Calculated properties

D03 Fe3Ge
functional: WC
density of states within about 0.2 eV of the Fermi energy: 0.862 states/eV per atom
mean Fermi velocity ⟨vF⟩: 2.911 10⁵ m/s
DOS spin polarization near EF: -17.81 %
highest spin magnetic moment among all atomic sites: 2.560 μB
experimental value: Fe3Ge (Pm-3m): ordered moment 2.2 μB (for Fe, magnetization and Mossbauer spectroscopy)

In3BiSb4O12 (P1, no. 1)
functional: r2SCAN meta-GGA
electron effective mass m*: 1.29 m₀

HfZrMo2Si2 (Cm), on the lattice of HfZrTa2Si2
functional: r2SCAN meta-GGA
electron-phonon interaction constant lambda: 0.264
electronic mean free path ℓ at 300 K: 5.117 nm

HfFeIrIn (F-43m, no. 216), ε_biax = +1.2% in the (110) plane
functional: DFT (PBEsol)
density of states within about 0.2 eV of the Fermi energy: 0.273 states/eV per atom
mean Fermi velocity ⟨vF⟩: 2.379 10⁵ m/s
E_strained − E_unstrained: 5.093 meV/atom
average in-plane normal stress (+ tensile, − compressive): 4.194 GPa

CaHfGeO5 (C2/c, no. 15)
functional: TASK
calculated energy gap: 5.70 eV

BeNbOsGa (F-43m)
functional: HSE06 hybrid DFT
remark: without LO-TO splitting
highest optical phonon frequency at Γ: 352 1/cm

BeCd3Se4 (R3m, no. 160)
functional: HSE06 hybrid DFT
calculated direct band gap: 1.779 eV

CuIrGa2 (Fm-3m, no. 225)
functional: DFT-LDA
frequency of the lowest Γ-point optical mode (negative values denote imaginary frequencies): 99.34 1/cm

double perovskite Ba2ScTaO6 (Fm-3m)
functional: r2SCAN+D3(BJ)-ATM
frequency of the lowest Γ-point optical mode (negative values denote imaginary frequencies): 112.0 1/cm
direction-averaged optical dielectric constant: 4.555
isotropically averaged refractive index n(λ → ∞): 2.134
optical anisotropy Δn (ne − no): 0.000

CoNiAgIr (Pmm2), +1% uniaxial strain along [010]
functional: HSE06 hybrid DFT
calculated energy gap: 0.00 eV

Rh5Pt (P4/mmm, no. 123)
functional: HSE06 hybrid DFT
density of states within about 0.2 eV of the Fermi energy: 0.934 states/eV per atom

Ni5PTe2 (I4/mmm, no. 139)
functional: r2SCAN+rVV10
average volume per atom: 16.0 Å³ per atom

Ba4N2FI (R-3m, no. 166), fixed Ba4N2FBr cell
functional: HSE06 hybrid DFT
calculated energy gap: 1.81 eV

2H-tungsten(IV) telluride, +2.4% (0001) biaxial strain, out-of-plane dimension fixed
functional: r2SCAN+rVV10
E_strained − E_unstrained: 14.70 meV/atom
average in-plane normal stress (+ tensile, − compressive): 3.653 GPa

SnPbSi2O8 (Cmmm, no. 65)
functional: SCAN
enthalpy of formation: -2.02 eV atom⁻¹

β-bismuth tetratitanate, -0.5% uniaxial deformation along [010]
functional: HSE06 hybrid DFT
calculated direct band gap: 4.046 eV
E_strained − E_unstrained: 0.234 meV/atom
uniaxial stress σ (positive in tension): -1.245 GPa

Co3AlNi2 (P3m1)
functional: DFT (PBEsol)
remark: without LO-TO splitting
highest optical phonon frequency at Γ: 378 1/cm

Cs3TlF4 (R3m, no. 160), ε_biax = -2% in the (0001) plane
functional: DFT (PBEsol)
E_strained − E_unstrained: 2.094 meV/atom
average in-plane normal stress (+ tensile, − compressive): -0.660 GPa

Ga2Al2PAs3 (Amm2, no. 38)
functional: DFT (PBEsol)
enthalpy of formation: -0.40 eV atom⁻¹

MgHf3As4 (Pm-3m, no. 221)
functional: SCAN
enthalpy of formation: -0.92 eV atom⁻¹

Fr2CuAgTiS4 (C222), -2% uniaxial strain along [010]
functional: HSE06 hybrid DFT
calculated direct band gap: 3.176 eV

Ga2AlIn4P7 (Imm2, no. 44)
functional: DFT (PBEsol)
average volume per atom: 23.0 Å³ per atom

BeCdSSe (Pmm2, no. 25)
functional: r2SCAN+rVV10
enthalpy of formation: -0.85 eV atom⁻¹

niobium disilicide (Cmcm, no. 63), ε_biax = -1.2% in the (001) plane
functional: DFT (PBEsol)
average volume per atom: 14.5 Å³ per atom
experimental value: unstrained NbSi2 (P6222): volume 14.60 Å³/atom (diffraction)